Computed values

Task: estimate the r²SCAN result for AuInO2 in R-3m.
Answer: static k value 9.1

Experimentally, BiI3 (R-3) has a static permittivity of 8.6 (along c).
Task: estimate the r2SCAN and r2SCAN+rVV10 result for bismuth triiodide in P-31m.
Answer: static k value 13.4

Q: What does r²SCAN give for B6 Mg4 O12 Se1 in I-43m?
A: The static k value is 8.2.

Q: What does r²SCAN give for monoclinic scandium oxyfluoride in P2_1/c?
A: The static k value is 12.3.